Simulation summary

Task: estimate the HSE result for SnSSe (P63mc).
Answer: theoretical bandgap 0.00 eV
Experimentally, SnSSe (alloy, P-3m1) has a band gap of 1.59 eV (nanostructure, diffuse reflectance).

Task: estimate the HSE result for In₅AlSb₂As₄ (Pmm2).
Answer: theoretical bandgap 0.50 eV

Q: What does GGA-PBEsol give for TaMo3N4 (R-3m) (at 1.5 GPa)?
A: The theoretical bandgap is 0.00 eV.

Q: What does GLLB-SC give for Pb2HfTiO6 (I4/m) (+1.6% biaxial strain in the (001) plane, other dimensions held)?
A: The theoretical bandgap is 3.90 eV.

Task: estimate the optB86b-vdW result for palladium disulfide (P3̄m1).
Answer: theoretical bandgap 0.00 eV
In the lab, PdS2 (Pbca) shows a band gap of 0.7 eV.

Task: estimate the HSE result for lithium metatitanate (C2/c).
Answer: theoretical bandgap 3.94 eV

Q: What does PBE0@PBE give for a sheet of Ge2SSe?
A: The theoretical bandgap is 2.00 eV.

Q: What does WC give for InAlSb₂ (indium aluminum antimonide) (P3m1)?
A: The theoretical bandgap is 0.39 eV.

Q: What does GGA-PBEsol give for rock-salt gallium monotelluride (at 4 GPa)?
A: The theoretical bandgap is 0.00 eV.
Measurements on GaTe (monoclinic, C2/m) at ambient pressure find a band gap of 1.7 eV.

Task: estimate the HSEsol result for Sr2BiVO6 (I4/m).
Answer: theoretical bandgap 1.77 eV

Task: estimate the GGA-PBE result for Cu₆In₃Al₂GaO₁₂ (P3̄1m) (+2% biaxial strain in (0001), no Poisson relaxation).
Answer: theoretical bandgap 0.49 eV

Task: estimate the GGA-PBE result for InScBiI (indium scandium bismuth iodide) (P6̄m2).
Answer: theoretical bandgap 0.00 eV

Task: estimate the GGA-PBE result for TiSiC₂ (P3m1) (uniaxial strain ∥ [0001]: -2%).
Answer: theoretical bandgap 1.22 eV

Task: estimate the GGA-PBEsol result for Pb₂SnS₂Se (Imm2) (uniaxial strain ∥ [100]: -2%).
Answer: theoretical bandgap 0.00 eV

Task: estimate the HSE result for calcium nitride fluoride (P3̄m1).
Answer: theoretical bandgap 2.55 eV

Q: What does HSE06@PBE give for KAgO (potassium silver oxide) (I4/mmm)?
A: The theoretical bandgap is 2.98 eV.

Task: estimate the HSE result for Ge₂BiGaTe₅ (P3m1).
Answer: theoretical bandgap 0.00 eV

Task: estimate the SCAN result for MoPbS₄ (molybdenum lead sulfide) (Cmmm).
Answer: theoretical bandgap 0.00 eV

Q: What does HSE06@PBE give for 2H-SiC (P63mc) (started as wurtzite)?
A: The theoretical bandgap is 3.20 eV.
Measurements on it find a band gap of 3.2 eV (2H).

Task: estimate the PBE+D3(BJ) result for TaReS₄ (tantalum rhenium sulfide) (P6̄m2).
Answer: theoretical bandgap 0.00 eV

Q: What does PBE0@PBE give for Mg₂SSe (P4̄m2) (uniaxial strain ∥ [110]: +1%)?
A: The theoretical bandgap is 4.48 eV.

Q: What does HSE give for lead(II) metasilicate (Pm3̄m) (+2.25% [001]/[110] shear strain)?
A: The theoretical bandgap is 2.83 eV.

Q: What does HSE06@PBE give for CdHgBe₂S₄ (cadmium mercury beryllium sulfide) (P3m1) (uniaxial strain ∥ [0001]: -1.5%)?
A: The theoretical bandgap is 2.06 eV.

Q: What does HSE06@PBE give for Hf3Si3N8 (R3)?
A: The theoretical bandgap is 4.09 eV.

Task: estimate the PBE0 result for TiGeO₄ (F4̄3m).
Answer: theoretical bandgap 6.77 eV

Q: What does HSE give for GaP (P63mc) (on the lattice of GaAs)?
A: The theoretical bandgap is 1.83 eV.
Experimentally, GaP (P63mc) has a band gap of 2.19 eV (nanostructure, film, 10 K, photoluminescence excitation).

Task: estimate the GGA-PBEsol result for Cs₂LiGaCl₆ (cesium lithium gallium chloride) (P4/mmm) (remark: doubtful).
Answer: theoretical bandgap 0.62 eV

Q: What does GGA-PBE give for KLuIrO₄ (potassium lutetium iridium oxide) (I4mm)?
A: The theoretical bandgap is 0.00 eV.

Q: What does HSE06@PBE give for dialuminum tritelluride (R3) (+3% [11̄00]/[0001] shear strain)?
A: The theoretical bandgap is 1.30 eV.
Experimentally, unstrained Al2Te3 (phase not stated) has a band gap of 2.4 eV.

Task: estimate the HSE06@PBE result for SnGe2Si3N8 (C2/m) (+1.2% uniaxial strain along [100]).
Answer: theoretical bandgap 2.37 eV

Task: estimate the vdW-DF-cx result for HfTiN₂ (hafnium titanium nitride) (P3m1).
Answer: theoretical bandgap 0.00 eV

Q: What does GGA-PBE give for MgCdZn₂O₄ (magnesium cadmium zinc oxide) (P3m1) (biaxial ε∥ = +0.75%, (112̄0) plane)?
A: The theoretical bandgap is 0.51 eV.